First-principles data

## ThN2Br2 (Immm)
rev-vdW-DF2 results
magnetic moment: 0.0 μB per atom

## Zn3Ta2O8 (C2/c)
r2SCANh results
theoretical band gap: 5.3 eV
experimental value: band gap = 4.5 eV (powder, UV-Vis diffuse reflectance)